DFT results

Q: What does r2SCAN give for Pt5Cu4Sb [C2/m, No. 12]?
A: The atomic volume is 14.4 A^3/atom.

Q: What does r2SCANh give for BaSb2O6 [P63/mcm]?
A: The atomic volume is 15.7 A^3/atom.
In the lab, BaSb2O6 (P-31m) shows a volume of 15.59 Å³/atom (294 K, diffraction).

Q: What does r2SCAN+U give for KLiTiF6 [P4/nmm, No. 129]?
A: The atomic volume is 13.8 A^3/atom.

Q: What does r2SCAN give for NiMnS2 [P-3m1]?
A: The atomic volume is 15.4 A^3/atom.

Q: What does PBE give for Al2HfO5 [Cmcm, No. 63]?
A: The atomic volume is 11.4 A^3/atom.

Task: estimate the r2SCAN+U result for CoRuO4 [Cmmm, No. 65].
Answer: atomic volume 9.5 A^3/atom

Task: estimate the r2SCAN+U result for Rb3Co2O5 [Ama2].
Answer: atomic volume 19.8 A^3/atom

Task: estimate the r2SCAN+rVV10 result for Rb7V2Cl11 [C2/m].
Answer: atomic volume 27.8 A^3/atom

Task: estimate the r2SCAN result for LiYSn [P-62m, No. 189].
Answer: atomic volume 23.8 A^3/atom

Task: estimate the PBE result for HoTa3WC5 [R3m] (no spin).
Answer: atomic volume 11.7 A^3/atom

Q: What does r2SCAN+rVV10 give for SrHgTe2 [R3m, No. 160]?
A: The atomic volume is 37.0 A^3/atom.

Q: What does r2SCAN+U give for AgMnPdF5 [Pm]?
A: The atomic volume is 14.7 A^3/atom.

Task: estimate the r2SCAN result for TiOsIrGa [F-43m, No. 216].
Answer: atomic volume 14.1 A^3/atom

Q: What does r2SCAN+U+rVV10 give for K3Fe2Br2Cl7 [C2, No. 5]?
A: The atomic volume is 26.0 A^3/atom.

Task: estimate the r2SCAN result for MnNi4P [P3m1, No. 156].
Answer: atomic volume 11.3 A^3/atom

Q: What does r2SCAN+U give for perovskite NaCoF3?
A: The atomic volume is 11.7 A^3/atom.
When it is measured, the volume is 11.83 Å³/atom (293 K, diffraction).

Task: estimate the HSE06 result for LaYAl2O6 [R32, No. 155].
Answer: atomic volume 10.5 A^3/atom

Task: estimate the r2SCAN result for Tl2GeF6 [Fm-3m].
Answer: atomic volume 17.2 A^3/atom

Task: estimate the PBE result for CuAlSeS [Pnma].
Answer: atomic volume 23.4 A^3/atom

Task: estimate the r2SCAN result for K4Cu4AlF15 [Pm, No. 6].
Answer: atomic volume 13.2 A^3/atom

Q: What does HSE06+D3 give for NaNbS2 [P6_3/mmc, No. 194]?
A: The atomic volume is 16.7 A^3/atom.
Experiment gives it a volume of 17.81 Å³/atom (diffraction).

Task: estimate the PBE result for NaGd2CrS5 [Cmcm, No. 63].
Answer: atomic volume 22.2 A^3/atom

Q: What does r2SCAN+rVV10 give for VCl2F2 [I4/mmm, No. 139]?
A: The atomic volume is 20.0 A^3/atom.

Task: estimate the HSE06 result for NaTlF4 [Cmmm, No. 65].
Answer: atomic volume 15.5 A^3/atom